Simulation summary

DFT (PBEsol) gives a Cd3SSeTe(010) slab in Imm2, #44 (4.4 Å film) an electron affinity of 3.86 eV.

r2SCAN+D3(BJ) gives a sheet of SnF4 in I4/mmm (1 layer) an electron affinity of 6.09 eV.

hybrid DFT (HSE06) predicts that a 2D sheet of BN in P-6m2, #187 (1 layer) has an electron affinity of 1.00 eV. When BN (cubic, F-43m) is measured, the electron affinity is -0.3 eV.

DFT (PBEsol) predicts that the (100) surface of β-Ga2O3 in C2/m (11.9 Å film) has an electron affinity of 4.82 eV. In experiments on it, the electron affinity is 4 eV (single crystal, (100) face, photoemission spectroscopy).

hybrid DFT (HSE06) gives a 2D sheet of As2Se3 in P21/c, #14 (1 layer) an electron affinity of 3.53 eV.

vdW-DF-cx gives a 2D sheet of α-GeS (3 layers) an electron affinity of 3.55 eV. In the lab, GeS (Pnma) shows an electron affinity of 4.11 eV (photoemission ionisation energy minus band gap).

hybrid DFT (HSE06) gives the (110) surface of AlN in F-43m (12.4 Å film) an electron affinity of 2.50 eV. Experimentally, AlN (P63mc) has an electron affinity of 1.9 eV.

PW91 gives a CdGeN2(11-20) slab in P3m1, #156 (8.2 Å film) an electron affinity of 4.79 eV.

hybrid DFT (HSE06) predicts that a 2D sheet of Ga5InTe5Se (remark: doubtful) has an electron affinity of 3.73 eV.

DFT (PBE) gives a CdMgTe2(11-20) slab in P3m1, #156 (4.6 Å film) an electron affinity of 3.26 eV.

DFT (PBEsol) gives a TaNSe(010) slab in P21/c, #14 (5.7 Å film) an electron affinity of 5.52 eV.

DFT (PBE) predicts that the (100) surface of HfO2 in P42/nmc (9.0 Å film) has an electron affinity of 1.95 eV. In experiments on HfO2 (phase not stated), the electron affinity is 2.7 eV.

DFT (PBE) predicts that a SnSrS3(010) slab in Pnma, #62 (5.8 Å film) has an electron affinity of 4.49 eV.

DFT (PBE) predicts that a Li4Cl3Br(11-20) slab in R-3m, #166 (3.7 Å film) has an electron affinity of 1.92 eV.

HSE06@PBE gives a 2D sheet of Al2TeSe in R3m, #160 (3 layers) (remark: doubtful) an electron affinity of 3.54 eV.

HSE03 gives a Si3C2Ge(110) slab in C2221, #20 (4.5 Å film) (remark: doubtful: the step to a band edge, which was taken from another method's bands, may not hold here) an electron affinity of 4.22 eV.

PBE+D4 gives a 2D sheet of B2PN an electron affinity of 3.32 eV.

PBE+D3(BJ) gives a CaSrF4(101) slab in P4/mmm, #123 (6.5 Å film) an electron affinity of 1.23 eV.

DFT (LDA) predicts that a β-SiC(110) slab (7.7 Å film, hydrogen-capped) has an electron affinity of 3.03 eV.

DFT (PBE) gives a rhombohedral GeTe(11-20) slab (8.4 Å film) an electron affinity of 4.06 eV. Experiment gives GeTe (R3m) an electron affinity of 4.2 eV (2e+20 carriers per cm³, from Al-Al2O3-GeTe junction, tunnelling).

hybrid DFT (HSE06) predicts that a neutral Cl antisite on the Sn site (Cl_Sn) in a sheet of SnCdCl6 (32-atom cell) has an electron affinity of 7.39 eV.

HSE06@PBE gives a ZrO2(100) slab in P42/nmc, #137 (7.2 Å film) an electron affinity of 1.71 eV. In the lab, ZrO2 (phase not stated) shows an electron affinity of 2.5 eV.

HSE06@PBE gives a SnGeO4(010) slab in P21/c, #14 (7.0 Å film) an electron affinity of 6.19 eV.

DFT (PBE) predicts that a ScYN2(110) slab in P4/mmm, #123 (11.8 Å film) has an electron affinity of 3.11 eV.